Pd2GeSi [Pmn21] by LDA (remark: doubtful: it includes the strain energy of another functional's geometry) → E_f -0.55 eV/atom
NbO4W [Cmmm, orthorhombic], [001] axis strained uniaxially by +1.5% by GGA-PBE → theoretical band gap 0.00 eV
GaInSb2 [Cm, monoclinic], Cm ordering, 56% unlike pairs by r²SCAN (remark: doubtful: it includes the strain energy of another functional's geometry) → E_f -0.22 eV/atom
Ge2SiZr [P3m1, trigonal] by WC (remark: doubtful: so small a gap may close between the k-points) → theoretical band gap 0.02 eV
Pt2Ge [P63/mmc] by GGA-PBEsol → D(E) averaged from about 0.2 eV below to about 0.2 eV above EF 0.558 states/eV per atom
Br3Cl3Cs2Pb2 [Cm, monoclinic], (100)-plane biaxial strain: +1.6% by LDA → lattice constant a 7.941 Å, lattice constant b 8.078 Å, c 11.51 Å, D_calc 4.616 g/cm3, ⟨dNN⟩ 2.993 Å, minimum distance from Cl to its nearest neighbors 2.794 Å
KLaO6Zr2 [I-42m, tetragonal] by LAK → average electron effective mass 3.76 m_0
Cd3HgS3Se [P3m1, trigonal], constrained to the HgZn3S3Se lattice by PBE0@PBE → theoretical Eg (direct) 1.941 eV
GeO4Si [P21, monoclinic], [100] axis strained uniaxially by -3% by HSE06@PBE → theoretical band gap 6.12 eV
Ta2MoWSi8 [C222] by PW91 → theoretical band gap 0.00 eV
β-pyrochlore CsO6W2, (001)-plane biaxial strain: -1% by GGA-PBEsol → elastic strain energy 2.589 meV/atom, direction-averaged in-plane stress σip (positive for tension) -2.579 GPa
SeTeW, 2D form, biaxial strain ε∥ = +0.8% by Stillinger-Weber (force field) (remark: without LO-TO splitting) → maximum zone-center phonon frequency (no LO-TO splitting) 343 1/cm
PSbSnZn [Pmm2, orthorhombic] by r2SCAN+D3(BJ) → D(E) averaged from about 0.2 eV below to about 0.2 eV above EF 0.054 states/eV per atom
MoSi4W [C2/m, monoclinic], (001)-plane biaxial strain: +1% by GGA-PBE → D(E) averaged from about 0.2 eV below to about 0.2 eV above EF 0.090 states/eV per atom
O3SnSr [P4/mbm, tetragonal], (001)-plane biaxial strain: -0.8% by MACE-MPA-0 (machine-learned potential) → elastic strain energy 1.390 meV/atom, direction-averaged in-plane stress σip (positive for tension) -2.058 GPa
TmP [Fm-3m] by MACE-MPA-0 (machine-learned potential) (remark: not the ground state) → volume per atom 21.7 Å³/atom
C2NbTa [P-6m2, hexagonal], constrained to the TaNbN2 lattice by optB88-vdW → D(E) averaged from about 0.2 eV below to about 0.2 eV above EF 0.752 states/eV per atom, mean Fermi velocity ⟨vF⟩ 3.835 10⁵ m/s
AlAg [R-3m] by AM05 → D(E) averaged from about 0.2 eV below to about 0.2 eV above EF 0.309 states/eV per atom, mean Fermi velocity ⟨vF⟩ 10.24 10⁵ m/s
SSe3SnTi [P3m1, trigonal] by r2SCAN+D3(BJ) → D_calc 5.161 g/cm3, ⟨dNN⟩ 2.588 Å, lattice constant a 3.654 Å, c 12.12 Å, average Ti-site bond length (6 nearest neighbors) 2.574 Å
N5Ta4V [P-6m2, hexagonal], (0001)-plane biaxial strain: +0.8% by r²SCAN → volume per atom 10.6 Å³/atom
MgO6SrTi2 [I4mm, tetragonal] by rSCAN (remark: doubtful) → average electron effective mass 1.02 m_0
BN [Fm-3m, cubic] by GFN1-xTB (tight binding) → GH 285.6 GPa, E_VRH 683.1 GPa, total-energy difference E − E_R3m 1696 meV/atom, polycrystalline Poisson's ratio ν (Hill average) 0.196; vs experimental value: BN (cubic, F-43m): Poisson's ratio = 0.12; BN (hexagonal, P63/mmc): Young's modulus = 33.78 GPa (ceramic, 298 K, hot-pressed, perpendicular to pressing); BN (zincblende, F-43m): shear modulus = 399 GPa (single crystal, Brillouin scattering)
AgTeTl [Pnma, orthorhombic] by PET-MAD-S 1.6 (machine-learned potential) → volume per atom 28.5 Å³/atom; vs experimental value: volume = 27.63 Å³/atom (diffraction)
GeO8SnTi2 [Pmmm, orthorhombic], uniaxial [001] strain of +1.6%, laterally clamped by GGA-PBEsol → ⟨dNN⟩ 1.950 Å, minimum distance from Ge to its nearest neighbors 1.921 Å, d_max from Ge to its first coordination shell 1.978 Å
LiMg7 [P-6m2, hexagonal], (0001)-plane biaxial strain: +1% by r²SCAN → volume per atom 22.5 Å³/atom
BiCuOSe [P4/nmm, tetragonal], under 8 GPa by LDA (remark: without LO-TO splitting) → maximum zone-center phonon frequency (no LO-TO splitting) 472 1/cm
Hf3O8Sn [Pm-3m, cubic] by GW (G₀W₀@PBE) → theoretical band gap 1.61 eV
CoFe2Ni2 [I4mm, tetragonal] by MACE-MPA-0 (machine-learned potential) → E_f 0.01 eV/atom
CSi [Pmma, orthorhombic], under 2 GPa by r2SCAN+D4 → theoretical band gap 0.00 eV; vs experimental value: CSi (4H, P63mc) at ambient pressure: band gap = 3.26 eV (below 5 K)
PbSiBi2 [R3m] by GGA-PBE (remark: doubtful: it includes the strain energy of another functional's geometry) → E_f 0.33 eV/atom
Co6O12PV [P1, triclinic] by PBE+U → magnetic moment per atom 0.80 Bohr magnetons per atom
BrHg2P [R3m, rhombohedral], under biaxial strain of +3% in the (0001) plane, other dimensions fixed by PBE+D3(BJ) → ⟨dNN⟩ 2.606 Å, minimum distance from P to its nearest neighbors 2.443 Å, d_max from P to its first coordination shell 2.580 Å